crystal & space group & system & measured & theory & remark & result \\
\hline
vacancy-ordered double perovskite Cs$_2$SnCl$_6$ (111) & No. 225 & - & - & r²SCAN+rVV10 & - & surface energy 0.2 J/m2 \\
hBN with C on B(0,0) N(-1,-2) & - & - & - & r²SCAN ΔSCF energy and orbital transition dipole, with a fixed refractive index & - & radiative lifetime 12.3 ns \\
tBu2Si(OMe)2 at 280 °C & - & - & - & B3LYP-D3(BJ) saddle energies with OrbMol vibrations in transition-state theory and a hole-coating simulation & - & log10 of the exposure that coats the hole, in Pa·s 12.4; log10 of the slower surface's coated share -4.13 \\
Heusler Pd$_2$TiSn (111) & - & - & - & r²SCAN+rVV10 & - & work function 4.8 eV \\
lanthanum tantalum nitride (La$_3$Ta$_2$N$_6$) & No. 12 & - & - & r2SCAN meta-GGA & - & net moment 0.0 μB/atom \\
TiN2 & I4/mcm & (110) surface & - & DFT (PBE) & - & work function 4.9 eV \\
intermetallic PrHoAl$_4$ & No. 191 & - & - & BEEF-vdW & - & energy of formation -0.5 eV/atom \\
As1 Bi1 Mg1 Te4 & No. 12 & - & - & r²SCAN+rVV10 & - & volume 32 Å³/atom \\
gallium-doped Si–5% Ge alloy grown at 900 °C with a dopant concentration of 10^18.78 cm⁻³ & - & - & - & VASP (PBEsol with hybrid band edges) & - & log10 of the holes per cm³ 18.68; log10 of the solubility per cm³ 19.56; supersaturation -0.328 eV \\
KAlSi & P4/nmm & - & - & r2SCAN meta-GGA & - & net moment 0.0 μB/atom \\
ordered YOI$_{0.5}$Cl$_{0.5}$ & No. 99 & - & - & r²SCAN+rVV10 & - & energy of formation -3.3 eV/atom \\
intermetallic LaLu$_3$Ir$_4$ (001) & No. 123 & - & - & r2SCAN meta-GGA & - & work function 1.9 eV \\
hexagonal HfRuP (30$\bar{3}$1) & - & - & - & r2SCAN meta-GGA & - & surface energy 2.1 J/m2 \\
Cl1 La1 Te1 & No. 129 & - & - & HSE06 hybrid DFT & - & calculated least direct gap 1.20 eV \\
actinium palladium arsenide (Ac$_3$Pd$_2$As$_2$) & No. 166 & - & - & r2SCAN meta-GGA & - & net moment 0.0 μB/atom \\
two-thirds H-terminated, one-third Br-terminated Si(111) surface held at −2% strain & - & - & - & VASP (PBE) & counted from the hydrogen-terminated face & added surface stress -0.0216 N/m \\
K$_3$VO$_4$·3H$_2$O & No. 146 & - & - & r2SCAN meta-GGA & - & energy of formation -1.6 eV/atom \\
Ba1 Ge1 Li2 Se4 & No. 121 & - & band gap 2.4 eV (powder) & HSE06 hybrid DFT & - & calculated least direct gap 2.27 eV \\
ordered ZrTeBr$_{0.5}$Cl$_{0.5}$ & No. 31 & - & - & r²SCAN+rVV10 & - & volume 27 Å³/atom \\
HfNF & R-3m & - & - & r²SCAN+rVV10 & - & volume 11 Å³/atom \\
lithium erbium oxide (LiErO$_2$) & No. 141 & - & - & DFT (PBEsol) & - & energy to lift an f electron into the empty bands, in the Hubbard-I limit 6.2 eV \\
B2 C1 Co2 Lu1 & No. 139 & - & - & r2SCAN meta-GGA & - & volume 10 Å³/atom \\
yttrium bismuth oxide (YBiO$_4$) & No. 15 & - & - & HSE06 hybrid DFT & - & calculated least direct gap 2.49 eV \\
lead zinc tin oxide (PbZn$_2$SnO$_6$) & No. 148 & (0001) slab & - & r²SCAN+rVV10 & - & surface energy 0.7 J/m2 \\